wolframite-type NiMoO4; MACE-MPA-0 (machine-learned potential) (remark: not the ground state); atomic volume 11.1 Å³ per atom
In4GaBSb6 [C222, No. 21]; PBEsol; atomic volume 30.3 Å³ per atom
L12 HfPt3; MACE-MPA-0 (machine-learned potential); atomic volume 16.3 Å³ per atom; vs experiment: HfPt3 (P63/mmc): volume 15.83 Å³/atom (diffraction)
K3SbS3 [R3m, No. 160]; SevenNet-0 (machine-learned potential); atomic volume 32.4 Å³ per atom